First-principles data

| formula | space group | system | functional | remark | result | expt. |
|---|---|---|---|---|---|---|
| half-Heusler MnNiSb | F-43m | - | GGA-PBEsol | - | elastic constant C12 94.48 GPa; elastic constant C44 60.03 GPa; largest spin moment on one atom 3.618 μB; Poisson's ratio (Hill average) 0.310; longitudinal speed of sound in a polycrystal 5.043 km/s; transverse speed of sound in a polycrystal 2.648 km/s | ordered moment = 3.79 μB (for Mn, at 15 K, by polarised neutron scattering) |
| Co | Fm-3m | - | GGA-PBE | doubtful | elastic constant C12 172.7 GPa; Poisson's ratio (Hill average) 0.289; longitudinal speed of sound in a polycrystal 6.277 km/s | C12 = 160 GPa (298 K), Poisson's ratio = 0.337 (β (fcc), 298 K); Co (hcp, P63/mmc): longitudinal speed of sound = 5730 m/s (293 K) |
| B2 CoTi | - | - | GGA-PBEsol | - | elastic constant C12 152.7 GPa; elastic constant C44 64.82 GPa; largest spin moment on one atom 0.706 μB; Poisson's ratio (Hill average) 0.364; longitudinal speed of sound in a polycrystal 5.990 km/s; transverse speed of sound in a polycrystal 2.767 km/s | C12 = 129 GPa (rectangular parallelepiped resonance), C44 = 68 GPa (rectangular parallelepiped resonance) |
| tetragonal Al2CoPt | P4/mmm | - | GGA-PBEsol | - | elastic constant C12 176.2 GPa; elastic constant C13 165.7 GPa; elastic constant C33 266.1 GPa; elastic constant C44 115.7 GPa; largest spin moment on one atom 0.742 μB; Poisson's ratio (Hill average) 0.334 | - |
| rutile SnO2 | P42/mnm | - | GGA-PBEsol | doubtful | elastic constant C12 161.2 GPa | C12 = 177.2 GPa (cassiterite (rutile structure), 298 K) |
| Heusler Co2GaMn | - | - | GGA-PBE | - | elastic constant C12 164.6 GPa; elastic constant C44 143.2 GPa; largest spin moment on one atom 2.727 μB; Poisson's ratio (Hill average) 0.303; longitudinal speed of sound in a polycrystal 5.974 km/s; transverse speed of sound in a polycrystal 3.177 km/s | ordered moment = 3 μB (L21, for Mn) |
| rhombohedral MnTe2Zn | R-3m | - | GGA-PBE | - | elastic constant C12 26.05 GPa; elastic constant C13 38.88 GPa; elastic constant C33 90.70 GPa; elastic constant C44 17.33 GPa; largest spin moment on one atom 4.619 μB; Poisson's ratio (Hill average) 0.314 | - |
| bcc Fe | Im-3m | - | GGA-PBEsol | - | elastic constant C12 169.6 GPa; elastic constant C44 131.7 GPa; largest spin moment on one atom 2.124 μB | C12 = 141 GPa (α, bcc, single crystal, 298 K), C44 = 116 GPa (bcc, 250 K), ordered moment = 2.2 μB (for Fe, neutron scattering) |
| cubic Cu2ErY | Fm-3m | - | GGA-PBEsol | - | elastic constant C12 51.16 GPa; elastic constant C44 41.08 GPa; largest spin moment on one atom 2.542 μB; Poisson's ratio (Hill average) 0.281; longitudinal speed of sound in a polycrystal 3.899 km/s; transverse speed of sound in a polycrystal 2.151 km/s | - |
| nickel | - | - | GGA-PBEsol | - | elastic constant C12 183.4 GPa; elastic constant C44 147.3 GPa; largest spin moment on one atom 0.605 μB; Poisson's ratio (Hill average) 0.297; longitudinal speed of sound in a polycrystal 6.277 km/s; transverse speed of sound in a polycrystal 3.373 km/s | C12 = 147.3 GPa (cubic, single crystal, 298 K), C44 = 118.5 GPa (single crystal, 298 K, demagnetised), ordered moment = 0.62 μB (for Ni, neutron scattering), Poisson's ratio = 0.306 (293 K), longitudinal speed of sound = 5.63 km/s (polycrystal, 293 K), transverse speed of sound = 3 km/s (isotropic) |
| Co2FeCd | Fm-3m | on the lattice of Co2FeAl | GGA-PBE | - | elastic constant C12 267.6 GPa; elastic constant C44 141.7 GPa; largest spin moment on one atom 2.601 μB; Poisson's ratio (Hill average) 0.386 | - |
| B2 AuMn | - | - | r²SCAN | not the ground state | elastic constant C12 114.5 GPa; elastic constant C44 66.75 GPa; largest spin moment on one atom 4.208 μB; Poisson's ratio (Hill average) 0.374; longitudinal speed of sound in a polycrystal 3.630 km/s; transverse speed of sound in a polycrystal 1.626 km/s | AuMn (phase not stated): ordered moment = 4.6 μB (for Mn, neutron diffraction) |
| Cu3Au-type MnPd3 | - | - | GGA-PBE | - | elastic constant C12 128.6 GPa; elastic constant C44 83.53 GPa; largest spin moment on one atom 3.926 μB; Poisson's ratio (Hill average) 0.331; longitudinal speed of sound in a polycrystal 4.698 km/s; transverse speed of sound in a polycrystal 2.364 km/s | MnPd3 (long-period Cu3Au-type superlattice, I4/mmm): ordered moment = 4.1 μB (powder, for Mn, neutron diffraction) |
| B2 CoFe | Pm-3m | - | GGA-PBEsol | - | elastic constant C12 177.3 GPa; largest spin moment on one atom 2.715 μB; Poisson's ratio (Hill average) 0.301; longitudinal speed of sound in a polycrystal 6.312 km/s; transverse speed of sound in a polycrystal 3.366 km/s; elastic Debye temperature 503.9 K | ordered moment = 2.9 μB (for Fe) |
| CsCl-type MnNi | - | - | DFT-LDA | - | elastic constant C12 181.0 GPa; elastic constant C44 120.5 GPa; largest spin moment on one atom 3.315 μB; Poisson's ratio (Hill average) 0.366 | - |
| cubic Co2CrGa | Fm-3m | - | r²SCAN | - | elastic constant C12 187.7 GPa; elastic constant C44 161.1 GPa; largest spin moment on one atom 1.654 μB; Poisson's ratio (Hill average) 0.310 | - |